Calculated properties

1. CdHg₂Te₃ (space group No. 5): SCAN theoretical maximum gap around the Fermi energy 0.950 eV, theoretical HOMO-LUMO gap 0.950 eV
2. K2SnCl6 (space group P21/c), Cs substituting for K, 1 in 8: DFT-PBEsol theoretical maximum gap around the Fermi energy 2.751 eV, theoretical HOMO-LUMO gap 2.751 eV
3. beta-Si₃N₄ (space group No. 176), substitutional C on the N site (C_N) (site 2 of 2), 12.5% C-doped: hybrid DFT (HSE06) theoretical maximum gap around the Fermi energy 2.122 eV, theoretical HOMO-LUMO gap 0.000 eV; vs measured: undoped Si3N4 (amorphous): band gap 5.0 eV (stoichiometric)
4. InGaZnO₄ (space group No. 160), substitutional Hg on the Ga site (Hg_Ga), on 1 of 4 sublattice sites: PBE0 (remark: doubtful) theoretical maximum gap around the Fermi energy 1.722 eV, total magnetization of the cell 0.998 μ_B; vs measured: undoped InGaZnO4 (R-3m): band gap 3.27 eV (powder, optical gap)
5. Al₂GaN₃ (space group No. 139), substitutional C on the N site (C_N) (next to 2 Al and 4 Ga), on 1 of 15 sublattice sites: RPBE (remark: doubtful: the moment doesn't fit the electron count, so bands are partly filled on this k-mesh) theoretical maximum gap around the Fermi energy 2.074 eV, theoretical HOMO-LUMO gap 0.000 eV; vs measured: Al2GaN3 (alloy, P63mc): band gap 4.87 eV (film, optical transmittance and reflectance)
6. ScBi₂FeO₆ (space group No. 146): DFT (LDA) (remark: not the ground state) theoretical maximum gap around the Fermi energy 0.975 eV, theoretical HOMO-LUMO gap 0.975 eV
7. InAl₃O₆ (space group No. 146): PBE0+D4 theoretical maximum gap around the Fermi energy 5.972 eV, theoretical HOMO-LUMO gap 5.972 eV
8. HfZrO₄ (space group No. 88), substitutional Ta on the Hf site (Ta_Hf), on 1 of 4 sublattice sites: PBE+U theoretical maximum gap around the Fermi energy 3.891 eV, theoretical HOMO-LUMO gap 0.000 eV
9. Sr₂NiMoO₆ (space group No. 87), substitutional In on the Ni site (In_Ni), on 1 of 4 sublattice sites: rev-vdW-DF2 theoretical maximum gap around the Fermi energy 0.455 eV, theoretical HOMO-LUMO gap 0.000 eV; vs measured: Sr2NiMoO6 (I4/m): band gap 2.1 eV (nanostructure, optical absorption)
10. Al₅InGa₂P₆As₂ (space group No. 1), neutral P vacancy defect (Vac_P) (site 3 of 6), 32-atom host supercell: DFT (r2SCAN) theoretical maximum gap around the Fermi energy 0.408 eV, theoretical HOMO-LUMO gap 0.000 eV
11. Mo₂SSe₃ (space group No. 156), neutral Se vacancy defect (Vac_Se) (site 1 of 3), 24-atom host supercell: HSE06@PBE theoretical maximum gap around the Fermi energy 0.867 eV, theoretical HOMO-LUMO gap 0.867 eV
12. elpasolite Cs₂AgBiCl₆, substitutional Ti on the Bi site (Ti_Bi), on 1 of 4 sublattice sites: HSEsol (remark: doubtful: the step to a band edge, which was taken from another method's bands, may not hold here) theoretical maximum gap around the Fermi energy 2.704 eV, theoretical HOMO-LUMO gap 2.704 eV; vs measured: undoped Cs2AgBiCl6 (elpasolite (double perovskite), Fm-3m): band gap 2.77 eV (powder, indirect)